| compound | space group | case | method | remark | result | experiment |
|---|---|---|---|---|---|---|
| orthorhombic GeS | - | - | r²SCAN-L | - | mean atomic volume 22.4 Å^3/atom | volume = 20.54 Å³/atom (diffraction) |
| A15 V3Ge | - | - | LAK | - | cell parameter a 4.860 Å | a = 4.769 Å (beta-W type (A15), X-ray diffraction) |
| Ba2GdInSe5 | Cmc2_1 | - | rVV10 | - | cell parameter a 4.343 Å; lattice constant b 19.065 Å; length of lattice vector c 13.437 Å | a = 4.269, b = 18.79, c = 13.269 Å (153 K, diffraction, on the paper's own axes) |
| hcp Dy | - | - | AM05 | - | cell parameter a 3.555 Å; length of lattice vector c 5.550 Å | a = 3.595, c = 5.656 Å (hcp, 293 K, X-ray diffraction) |
| K2S | Fm-3m | on the r2SCAN+rVV10 structure | an optimally tuned hybrid | - | theoretical Eg^dir 5.08 eV | - |
| anosovite-type Ta3N5 | - | - | B3LYP | without LO-TO splitting | ω_max(Γ) 890 cm⁻¹ | Ta3N5 (orthorhombic Ta3N5, Cmcm): highest zone-centre phonon = 910 cm⁻¹ (film, 300 K, Raman spectroscopy) |
| KYbSiS4 | P2_1 | - | vdW-DF2 | - | spin magnetic moment μS on the ytterbium atom 0.54 μ_B | - |
| tetragonal AgInS2 | - | - | r²SCAN+rVV10 | - | energy of cohesion 3.55 eV atom⁻¹ | - |
| CsCl-type FeAl | - | - | rVV10 | - | elastic tensor component C33 254 GPa; elastic tensor component C44 140 GPa; elastic tensor component C66 140 GPa | - |
| Co2TiGa | Fm-3m | - | revPBE+D3 | - | mean atomic volume 11.8 Å^3/atom | volume = 12.50 Å³/atom (diffraction) |
| chalcopyrite CuGaS2 | I-42d | - | rVV10 | - | G (polycrystalline average) 34.1 GPa; aggregate Young's modulus 88.8 GPa; ν_iso 0.301; elastic tensor component C11 102 GPa; elastic tensor component C12 60.2 GPa; elastic tensor component C13 60.7 GPa | - |
| Fe2CoGa | F-43m | - | rev-vdW-DF2 | - | cell parameter a 5.684 Å | - |